Formula & Space group & Case & experiment & Method & Result \\
\hline
Ti4TaC2N3 & Immm & - & - & DFT (r2SCAN) & mass density 7.31 g/cm^3; energy relative to the most stable decomposition products 29 meV per atom; cohesion energy 7.12 eV per atom; density of states at the Fermi level 0.38 per eV per atom \\
SnNb$_{2}$O$_{6}$ & P3 & - & - & DFT (r2SCAN) & formation energy per atom -2.50 eV per atom \\
K$_{3}$Sc$_{7}$Zr$_{3}$S$_{15}$ & Cm & (001) facet & - & DFT (r2SCAN) & surface energy 0.36 J m⁻² \\
Zr2Sn & P-62m & - & - & DFT (r2SCAN) & bulk elastic modulus 112 GPa \\
CoAl$_{7}$O$_{12}$ & R-3 & (10-11) facet, without spin polarization & - & DFT (r2SCAN) & surface energy 1.97 J m⁻² \\
Co$_{21}$AuAl$_{17}$Te$_{2}$ & I4mm & - & - & DFT (r2SCAN) & mass density 7.01 g/cm^3; energy relative to the most stable decomposition products 58 meV per atom; cohesion energy 4.50 eV per atom; density of states at the Fermi level 0.31 per eV per atom \\
CrTa$_{2}$O$_{8}$ & Pnma & silver interstitial defect (Ag$_{\mathrm{i}}$) & - & DFT (r2SCAN) & Ag binding energy (one added atom) -0.41 eV; volume change on inserting one Ag atom -17.8 Å3; change in the cell's net magnetic moment due to a single silver interstitial 1 μB \\
Ca$_{2}$Hg$_{5}$In & Amm2 & - & - & r2SCAN+rVV10 & mass density 10.33 g/cm^3; energy relative to the most stable decomposition products 13 meV per atom; cohesion energy 1.79 eV per atom; density of states at the Fermi level 0.39 per eV per atom \\
Zn2P2O7 & C2/c & - & formation enthalpy = -600 kcal/mol (single crystal, 298.15 K) & hybrid DFT (HSE06) & formation energy per atom -2.11 eV per atom \\
SnTa$_{2}$F$_{12}$ & P2$_{1}$3 & - & - & DFT (r2SCAN) & volume 15.6 Å3/atom \\
Tl2Ru2O7 & Fd-3m & (210) surface & - & DFT (r2SCAN) & surface energy 1.08 J m⁻² \\
Ta$_{2}$Nb$_{3}$Re$_{5}$ & P4/mmm & (001) facet & - & DFT (r2SCAN) & work function 3.26 eV \\
SrPbF4 & P4/mmm & - & - & r2SCAN+rVV10 & mass density 6.22 g/cm^3; energy relative to the most stable decomposition products 5 meV per atom; cohesion energy 4.86 eV per atom \\
CsYTe$_{2}$ & R-3m & - & - & hybrid DFT (HSE06) & calculated minimum vertical gap between the valence and conduction bands 2.75 eV; calculated band-gap energy (incl. SOC) 1.63 eV \\
La$_{3}$Ir$_{2}$Cu & Pnma & - & - & DFT (r2SCAN) & formation energy per atom -0.62 eV per atom \\
Hf3CuBe5 & P-62m & - & - & DFT (r2SCAN) & magnetic moment per atom 0.00 μ_B/atom \\
Ag$_{6}$Ga$_{7}$O$_{14}$ & R-3 & neutral oxygen monovacancy (VO) & - & DFT (r2SCAN) & vacancy-induced change in total magnetic moment 0.00 μB \\
Al$_{2}$VTe$_{4}$ & R-3m & - & - & r2SCAN+rVV10 & volume 29.7 Å3/atom \\
Cd$_{4}$Ta$_{2}$O$_{9}$ & P-3c1 & (0001) facet & - & DFT (r2SCAN) & E$_{vac}$ − E$_{VBM}$ 6.16 eV \\
CeCoGa & C2/m & - & - & DFT-PBEsol & magnetic moment per atom 0.00 μ_B/atom \\
Hf$_{3}$V$_{2}$N$_{6}$ & R-3m & (0001) facet & - & DFT-PBEsol & surface energy 0.96 J m⁻² \\
CaBi$_{6}$O$_{4}$(PO$_{4}$)$_{4}$ & P-1 & - & volume = 13.41 Å³/atom (293 K, diffraction) & DFT (r2SCAN) & volume 13.5 Å3/atom \\
CaCdBe(SO$_{4}$)F$_{4}$ & Amm2 & (010) facet & - & DFT (r2SCAN) & E$_{vac}$ − E$_{VBM}$ 8.16 eV \\
calcite LuBO$_{3}$ & R-3c & neutral oxygen monovacancy (VO) & - & DFT (r2SCAN) & vacancy-induced change in total magnetic moment 0.00 μB \\
ThAl$_{2}$Ge$_{2}$ & P-3m1 & (0001) facet & - & DFT (r2SCAN) & surface energy 0.68 J m⁻² \\
OsTe2 & Pa-3 & - & - & hybrid DFT (HSE06) & calculated bandgap 0.44 eV \\
Li$_{2}$La$_{8}$Si$_{6}$O$_{24}$(O$_{2}$) & P-3 & - & - & hybrid DFT (HSE06) & calculated bandgap 4.89 eV \\
Ru$_{3}$OsGeSi$_{3}$ & P2$_{1}$ & (20-1) facet & - & DFT (r2SCAN) & surface energy 2.19 J m⁻² \\
Cd2Nb2O7 & Ima2 & - & - & DFT (r2SCAN) & calculated bandgap 2.58 eV \\
Li$_{2}$MgGeSe$_{4}$ & I-42m & - & - & the study of doping limits (r2SCAN, against HSE06's band edges) & p-type doping limit above the VBM 0.91 eV; n-type doping limit below the conduction band minimum 0.97 eV; lower of the two doping limits, each measured into the gap from its band edge 0.91 eV \\
AlV$_{3}$O$_{9}$ & C2/c & - & - & DFT (r2SCAN) & volume 14.5 Å3/atom \\
Ti$_{2}$Nb$_{2}$N$_{3}$ & Pmma & - & - & DFT (r2SCAN) & magnetic moment per atom 0.00 μ_B/atom \\